Si4CGe3 (Amm2), -0.5% uniaxial strain along [010] / LDA / density of states N(E) averaged over approximately EF ± 0.2 eV 0.103 states/eV per atom
tetragonal Pb2HfTiO6 (P4/mmm, #123) / GGA-PBEsol / mean atomic volume 13.1 Å³/atom
orthorhombic In3PAs2 (Imm2, #44) / revPBE (remark: doubtful: the gap is so narrow that the bands may be crossed or inverted) / calculated Eg^dir 0.074 eV; vs experimental value: In3PAs2 (alloy, F-43m): band gap 0.7 eV (0 K, transmission edge and photoluminescence)
monoclinic Fe6ZnGe (P2/m, #10) / LDA / formation energy 0.06 eV/atom
D022 NbAl3, applied [110]–[001] shear of +2.25% / PW91 / density of states N(E) averaged over approximately EF ± 0.2 eV 0.131 states/eV per atom
rhombohedral Co3NiGe4 (R3, #146), under biaxial strain of +1.6% in the (0001) plane, other dimensions fixed / GGA-PBEsol (remark: doubtful: the k-mesh, or the interpolation on it, may be too coarse) / density of states N(E) averaged over approximately EF ± 0.2 eV 0.452 states/eV per atom
vacancy-ordered double perovskite Cs2SnI6, under uniaxial strain of -2% in the [001] direction / PET-OMAD-S+D3(BJ) (machine-learned potential) (remark: without LO-TO splitting) / ω_max(Γ) 170 cm^-1
IrRhCo2 (Cm), +2% uniaxial strain along [010], other dimensions held / optB86b-vdW / calculated VBM–CBM gap 0.00 eV
trigonal TiSnS3Se (P3m1, #156) / r²SCAN0 (remark: doubtful: the step to a band edge, which was taken from another method's bands, may not hold here) / calculated Eg^dir 1.746 eV
trigonal ordered In0.5Ga0.5Se (P3m1, #156), under biaxial strain of +1.5% in the (0001) plane, other dimensions fixed / PBE+D3(BJ) / calculated VBM–CBM gap 0.23 eV
rhombohedral Y2O3 (R-3c, #167) / PET-OMat-S (machine-learned potential) / mean atomic volume 14.8 Å³/atom; vs experimental value: Y2O3 (Ia-3): volume 14.90 Å³/atom (295 K, diffraction)
orthorhombic ordered W0.5Mo0.5 (Cmmm, #65) / AM05 / density of states N(E) averaged over approximately EF ± 0.2 eV 0.543 states/eV per atom / Fermi-surface average of vF 7.561 10⁵ m/s
hexagonal LaNi5Sn (P63/mmc, #194) / GGA-PBE / formation energy -0.34 eV/atom
orthorhombic ordered Sc0.5In0.5N (Pmm2, #25), (001)-plane biaxial strain: +0.75% / MACE-MPA-0 (machine-learned potential) / mean atomic volume 12.3 Å³/atom
4H-Ge (P63/mmc, #194) / GFN1-xTB (tight binding) (remark: without LO-TO splitting) / ω_max(Γ) 228 cm^-1; vs experimental value: Ge (diamond, Fd-3m): highest zone-centre phonon 300.7 cm⁻¹ (single crystal, 298 K, Raman scattering)
In8P5As3 (Pm), +2.4% uniaxial strain along [100] / GGA-PBE / a-axis lattice constant 7.161 Å / lattice constant b 8.484 Å / c-axis lattice parameter 7.357 Å / density 4.822 g/cm3 / average nearest-neighbor distance 2.602 Å / d_min(As–first shell) 2.656 Å